Simulation summary

[hybrid DFT (HSE06)] CdZn(NH2)F3 (Pmn21): average volume per atom = 13 Å3/atom
[DFT (r2SCAN)] tetragonal Cd8Mn4Ni8W (P4/m, #83): average volume per atom = 17 Å3/atom
[HSE06+D3] monoclinic Cd2SeTe3Zn2 (C2, #5): average volume per atom = 29 Å3/atom
[DFT (r2SCAN)] Hf13Mo3N16 (P3m1): average volume per atom = 11 Å3/atom
[DFT (r2SCAN)] hexagonal Al8H8Mo3N16Nb (P6_3/mmc, #194): average volume per atom = 10 Å3/atom
[r2SCAN+rVV10] monoclinic Ga2Se5 (C2, #5): average volume per atom = 25 Å3/atom
[DFT (r2SCAN)] tetragonal Al10Si2Sr3 (I4/mmm, #139): average volume per atom = 22 Å3/atom
[DFT (r2SCAN)] orthorhombic Co2GeMn (Cmcm, #63), no spin: average volume per atom = 11 Å3/atom
[DFT (r2SCAN)] triclinic AsCs5Mo4O16 (P-1, #2): average volume per atom = 20 Å3/atom
[DFT (r2SCAN)] triclinic HfO5Sc2 (P-1, #2): average volume per atom = 12 Å3/atom
[DFT (r2SCAN)] cubic CoRu3Si4 (Im-3m, #229): average volume per atom = 12 Å3/atom
[DFT (r2SCAN)] tetragonal O41Ra24Si8 (I4/m, #87), no spin: average volume per atom = 18 Å3/atom
[r2SCAN+rVV10] orthorhombic Ca2O7Ru2Sr (Cmc2_1, #36): average volume per atom = 12 Å3/atom
[r2SCAN+D4] trigonal CuTe (P-3m1, #164): average volume per atom = 24 Å3/atom [observed: CuTe (Pmmn): volume 21.37 Å³/atom (diffraction)]
[DFT (r2SCAN)] monoclinic La2PaS10Th6 (C2/m, #12): average volume per atom = 25 Å3/atom
[DFT (r2SCAN)] tetragonal NiOs3Rh2Ta2 (P-4m2, #115): average volume per atom = 14 Å3/atom
[r2SCAN+rVV10] tetragonal InMgS4Y (P4_122, #91): average volume per atom = 23 Å3/atom
[r2SCAN+rVV10] triclinic AgCsHg2Si2Te6 (P-1, #2): average volume per atom = 36 Å3/atom
[hybrid DFT (HSE06)] monoclinic Ga16In8N23P (Pm, #6): average volume per atom = 13 Å3/atom
[hybrid DFT (HSE06)] wurtzite-stannite Cu2Se4SiZn: average volume per atom = 22 Å3/atom
[r2SCAN+rVV10] Ti2VW (Fm-3m): average volume per atom = 16 Å3/atom
[DFT (r2SCAN)] trigonal AsB3P2 (P3m1, #156): average volume per atom = 12 Å3/atom
[DFT (r2SCAN)] orthorhombic O9SmTa3 (Pmc2_1, #26): average volume per atom = 14 Å3/atom
[DFT (r2SCAN)] orthorhombic B2W (Pmmn, #59): average volume per atom = 10 Å3/atom [observed: B2W (P6/mmm): volume 8.03 Å³/atom (diffraction)]